| Crystal | Space group | Method | Remark | Result | observed |
|---|---|---|---|---|---|
| Ni2Pd3Pt | C2/m | r²SCAN | - | elastic constant C46 3.6 GPa | - |
| ThB6 | Pm-3m | r²SCAN | - | elastic constant C11 534 GPa; elastic constant C12 38.4 GPa; elastic constant C44 78.2 GPa | - |
| CaRuO4 | Pbcn | r²SCAN | - | elastic constant C11 130 GPa; elastic constant C12 48.5 GPa; elastic constant C13 78.4 GPa; elastic constant C22 102 GPa; elastic constant C23 102 GPa; elastic constant C33 153 GPa | - |
| Hf8C5 | R-3m | r²SCAN | - | elastic constant C11 365 GPa; elastic constant C12 101 GPa; elastic constant C13 86.8 GPa; elastic constant C33 327 GPa; elastic constant C44 95.4 GPa; elastic constant C14 14.9 GPa | - |
| Sc2Mn3Si | P63/mmc | r²SCAN | - | elastic constant C11 171 GPa; elastic constant C12 24.0 GPa; elastic constant C13 31.9 GPa; elastic constant C33 187 GPa; elastic constant C44 68.1 GPa | - |
| ZnInAlSe4 | I-4 | r2SCAN+rVV10 | - | elastic constant C11 62.9 GPa; elastic constant C12 38.8 GPa; elastic constant C13 31.6 GPa; elastic constant C33 62.1 GPa; elastic constant C44 30.5 GPa; elastic constant C66 38.7 GPa | - |
| CuIn5S8 | C2 | r²SCAN | - | elastic constant C11 69.7 GPa; elastic constant C12 28.3 GPa; elastic constant C13 8.7 GPa; elastic constant C22 50.8 GPa; elastic constant C23 27.3 GPa; elastic constant C33 69.5 GPa | - |
| ZnRhF6 | R-3 | r²SCAN | - | elastic constant C15 1.4 GPa | - |
| C5H7N9 | Pc | r2SCAN+rVV10 | - | elastic constant C46 2.2 GPa | - |
| C8H16Cl2S2Se | C2/c | r2SCAN+rVV10 | - | elastic constant C44 6.1 GPa; elastic constant C55 5.7 GPa; elastic constant C66 5.6 GPa; elastic constant C15 -0.2 GPa; elastic constant C25 -0.4 GPa; elastic constant C35 0.6 GPa | - |
| CsGdMo2O8 | P2/c | r²SCAN | - | elastic constant C11 48.5 GPa; elastic constant C12 29.9 GPa; elastic constant C13 18.3 GPa; elastic constant C22 101 GPa; elastic constant C23 29.0 GPa; elastic constant C33 61.8 GPa | - |
| NaLiZn3O4 | Cm | r²SCAN | - | elastic constant C44 30.0 GPa; elastic constant C55 45.8 GPa; elastic constant C66 36.9 GPa; elastic constant C15 -8.5 GPa; elastic constant C25 -1.7 GPa; elastic constant C35 -0.8 GPa | - |
| Y3Pt2Ga4 | C2/m | r²SCAN | - | elastic constant C44 56.8 GPa; elastic constant C55 55.4 GPa; elastic constant C66 52.2 GPa; elastic constant C15 -16.4 GPa; elastic constant C25 -14.4 GPa; elastic constant C35 -14.7 GPa | - |
| AlAsS3 | C2/m | r2SCAN+rVV10 | elastically unstable | elastic constant C46 -0.7 GPa | - |
| Pd4Au3Ge | I4/mmm | r²SCAN | - | elastic constant C11 196 GPa; elastic constant C12 130 GPa; elastic constant C13 162 GPa; elastic constant C33 180 GPa; elastic constant C44 51.7 GPa; elastic constant C66 18.0 GPa | - |
| BaLa2WO7 | P21/c | r²SCAN | - | elastic constant C11 138 GPa; elastic constant C12 73.0 GPa; elastic constant C13 78.3 GPa; elastic constant C22 174 GPa; elastic constant C23 69.2 GPa; elastic constant C33 202 GPa | - |
| Y2MgF8 | C2/m | r²SCAN | - | elastic constant C44 34.9 GPa; elastic constant C55 75.9 GPa; elastic constant C66 25.4 GPa; elastic constant C15 -24.8 GPa; elastic constant C25 24.7 GPa; elastic constant C35 7.2 GPa | - |
| Ba2CoIrGa6 | R-3m | r²SCAN | - | elastic constant C11 119 GPa; elastic constant C12 69.5 GPa; elastic constant C13 57.1 GPa; elastic constant C33 124 GPa; elastic constant C44 62.1 GPa; elastic constant C14 -21.0 GPa | - |
| beta-brass (CuZn) | Pm-3m | r²SCAN | - | elastic constant C11 147 GPa; elastic constant C12 130 GPa; elastic constant C44 98.0 GPa | C11 = 127.9 GPa (beta-brass, single crystal, 298 K, ultrasonic pulsing), C12 = 109.7 GPa (bcc, single crystal, ordered), C44 = 82.4 GPa (experiment) |
| Ba2ZnBiP | P21/m | r2SCAN+rVV10 | - | elastic constant C44 26.1 GPa; elastic constant C55 12.7 GPa; elastic constant C66 16.8 GPa; elastic constant C15 3.8 GPa; elastic constant C25 -1.9 GPa; elastic constant C35 2.9 GPa | - |
| Cu2AuGeSe4 | I-42m | r²SCAN | - | elastic constant C11 87.0 GPa; elastic constant C12 64.1 GPa; elastic constant C13 61.2 GPa; elastic constant C33 83.5 GPa; elastic constant C44 26.0 GPa; elastic constant C66 34.4 GPa | - |
| K2PtH6 (potassium hexahydridoplatinate) | Fm-3m | r²SCAN | - | elastic constant C11 30.8 GPa; elastic constant C12 12.0 GPa; elastic constant C44 10.4 GPa | - |
| MgMo3S4 | P-1 | r²SCAN | - | elastic constant C11 190 GPa; elastic constant C12 41.6 GPa; elastic constant C13 59.5 GPa; elastic constant C22 166 GPa; elastic constant C23 39.2 GPa; elastic constant C33 213 GPa | - |
| Pt2AgIn4 | R-3m | r²SCAN | - | elastic constant C11 98.7 GPa; elastic constant C12 72.5 GPa; elastic constant C13 67.7 GPa; elastic constant C33 144 GPa; elastic constant C44 24.3 GPa; elastic constant C14 -2.5 GPa | - |
| C4H4Li2O6 (lithium tartrate) | Cc | r2SCAN+rVV10 | - | elastic constant C46 2.1 GPa | - |
| K3V(O2)4 (potassium tetraperoxovanadate) | I-42m | r²SCAN | - | elastic constant C11 90.0 GPa; elastic constant C12 27.0 GPa; elastic constant C13 18.8 GPa; elastic constant C33 59.4 GPa; elastic constant C44 15.0 GPa; elastic constant C66 16.3 GPa | - |
| Ba6RhPt | R-3 | r²SCAN | - | elastic constant C11 24.1 GPa; elastic constant C12 7.2 GPa; elastic constant C13 7.8 GPa; elastic constant C33 34.1 GPa; elastic constant C44 8.3 GPa; elastic constant C14 -1.9 GPa | - |
| GaSb (gallium antimonide) | R-3m | r2SCAN+rVV10 | - | elastic constant C11 99.7 GPa; elastic constant C12 31.9 GPa; elastic constant C13 26.5 GPa; elastic constant C33 114 GPa; elastic constant C44 29.9 GPa; elastic constant C14 -8.7 GPa | - |
| FeNi4Al5 | P4/mmm | r²SCAN | - | elastic constant C11 224 GPa; elastic constant C12 133 GPa; elastic constant C13 133 GPa; elastic constant C33 194 GPa; elastic constant C44 132 GPa; elastic constant C66 126 GPa | - |
| Ca2SiO4 | P21/m | r²SCAN | - | elastic constant C11 171 GPa; elastic constant C12 86.1 GPa; elastic constant C13 93.7 GPa; elastic constant C22 228 GPa; elastic constant C23 83.8 GPa; elastic constant C33 107 GPa | - |
| Cu4AgAu5 | P4/mmm | r²SCAN | - | elastic constant C11 172 GPa; elastic constant C12 134 GPa; elastic constant C13 144 GPa; elastic constant C33 160 GPa; elastic constant C44 58.9 GPa; elastic constant C66 38.6 GPa | - |
| LaIrZn11 | C2/m | r²SCAN | - | elastic constant C11 166 GPa; elastic constant C12 62.7 GPa; elastic constant C13 65.9 GPa; elastic constant C22 171 GPa; elastic constant C23 75.5 GPa; elastic constant C33 151 GPa | - |